Calculated properties

LiAg2Cd intermetallic (Fm-3m)
functional: r²SCAN
density of states within about 0.2 eV of the Fermi level: 0.290 states/eV per atom
mean Fermi velocity: 12.29 10⁵ m/s

WMoSe4, sheet
functional: Stillinger-Weber (force field)
mean in-plane Young's modulus of the sheet: 114.2 N/m

Ag3VIrO5 (P1)
functional: r²SCAN
net moment: 0.04 μB/atom

ordered MgSe0.75Te0.25 (P3m1)
functional: GGA-PBEsol
remark: without LO-TO splitting
top optical phonon: 316 cm-1

nitratine (NaNO3), (0001) in-plane biaxial strain of +1.5%
functional: GGA-PBEsol
remark: without LO-TO splitting
top optical phonon: 1409 cm-1
measured: NaNO3 (R-3c): highest zone-centre phonon = 1384 cm⁻¹ (powder, film, micro-Raman)

Pt3Zn3Sn2 intermetallic (R3m)
functional: GGA-PBEsol
density of states within about 0.2 eV of the Fermi level: 0.305 states/eV per atom

GePb2 (P-3m1)
functional: PET-OMat-S (machine-learned potential)
bulk modulus: 31 GPa

ordered In0.5Ga0.5As (P3m1)
functional: GGA-PBE
volume: 26.7 Å³/atom

strontium lead ruthenium oxide (SrPbRu2O6) (Amm2), (001) in-plane biaxial strain of +1.6%
functional: GGA-PBEsol
density of states within about 0.2 eV of the Fermi level: 0.534 states/eV per atom
energy relative to the unstrained cell: 5.894 meV/atom
mean in-plane stress, positive in tension: 5.122 GPa

rubidium platinum carbide (Rb2PtC2) (P-3m1)
functional: r²SCAN
calculated smallest direct gap: 1.236 eV

Al2Ga2PAs3 (Cm)
functional: GGA-PBEsol
lattice constant a: 13.17 Å
lattice constant b: 3.971 Å
lattice constant c: 6.880 Å
density: 4.210 g/cm³
mean distance to the nearest neighbour: 2.411 Å
β of the conventional cell: 100.0 °

Al3AsSb2 (P3m1), strained +4.5% in shear between [0001] and [1-100]
functional: GGA-PBEsol
mean distance to the nearest neighbour: 2.556 Å
shortest distance from As to its first shell of neighbours: 2.469 Å
longest distance from As to its first shell of neighbours: 2.563 Å

Cd3MgSe2Te2 (P3m1)
functional: HSE
calculated band gap: 1.25 eV

indium lead silicide (InPbSi) (P6_3/mmc)
functional: GGA-PBE
volume: 25.3 Å³/atom

GaCuSSe (Cc)
functional: PET-OMat-S (machine-learned potential)
remark: without LO-TO splitting
top optical phonon: 318 cm-1

sodium silver niobium oxide (NaAgNb2O6) (R3)
functional: GGA-PBEsol
volume: 12.0 Å³/atom

thiospinel Cr2CuS4, P = 1.5 GPa
functional: r²SCAN
lattice constant a: 9.784 Å
density: 4.195 g/cm³
mean distance to the nearest neighbour: 2.278 Å
measured: Cr2CuS4 (spinel, Fd-3m) at ambient pressure: a = 9.822 Å (X-ray diffraction)

8H-ZnS, +4.5% axial strain in the [0001] direction
functional: r²SCAN
energy relative to the unstrained cell: 15.17 meV/atom
uniaxial stress, positive in tension: 5.537 GPa

cadmium actinium mercury germanide (CdAc4HgGe2) (R-3m)
functional: optB86b-vdW
remark: doubtful: it includes the strain energy of another functional's geometry
energy of formation: -0.51 eV/atom

cerium yttrium oxide (Ce2YO3) (P-3m1)
functional: SevenNet-0 (machine-learned potential)
shear modulus (Hill average): 60.62 GPa
Young's modulus (Hill average): 162.2 GPa
elastic constant C11: 242.5 GPa
elastic constant C12: 123.9 GPa
elastic constant C13: 136.3 GPa
elastic constant C33: 225.3 GPa

GeCO4 (F-43m)
functional: GGA-PBE
volume: 15.3 Å³/atom

ordered Hf0.5Ti0.5B (Pmc2_1)
functional: PET-OMat-S (machine-learned potential)
energy of formation: -0.77 eV/atom

Zn3HgS3Te (Cm), +0.75% axial strain in the [001] direction
functional: GGA-PBEsol
energy relative to the unstrained cell: 0.227 meV/atom
uniaxial stress, positive in tension: 0.431 GPa

ZnCTe2 (R3m), same cell size and shape as HgCTe2
functional: DFT-LDA
density of states within about 0.2 eV of the Fermi level: 0.409 states/eV per atom
mean Fermi velocity: 5.177 10⁵ m/s

InGaSeTe (Fmmm)
functional: GGA-PBEsol
volume: 27.4 Å³/atom

Sn2Ge2P2IBr, 2D slab, -1.5% in-plane biaxial strain
functional: HSE
calculated smallest direct gap: 1.472 eV

ordered Hf0.75Zr0.25O2 (Amm2), +1% axial strain in the [001] direction
functional: GGA-PBE
lattice constant a: 3.595 Å
lattice constant b: 7.186 Å
lattice constant c: 10.59 Å
density: 9.164 g/cm³
mean distance to the nearest neighbour: 2.062 Å
shortest distance from O to its first shell of neighbours: 2.057 Å

TiSiC2 (R3m)
functional: HSE06+D3(BJ)
calculated smallest direct gap: 2.217 eV

ordered HgSe0.8Te0.2 (I-4m2), +1% axial strain in the [001] direction
functional: DFT-LDA
volume: 29.3 Å³/atom

indium gallium aluminum phosphide (InGaAlP3) (P3m1)
functional: GGA-PBEsol
remark: doubtful
mean electronic relative permittivity: 10.02
long-wavelength refractive index (mean over directions): 3.166

CdCl2-type CoCl2, under uniaxial strain of +1.6% in the [11-20] direction, other dimensions fixed
functional: HSE
calculated band gap: 4.19 eV
measured: unstrained CoCl2 (R-3m): optical gap = 3.35 eV (single crystal, charge-transfer absorption edge)

potassium chromium antimonide (KCr4Sb12) (Im-3)
functional: GGA-PBE
lattice constant a: 9.577 Å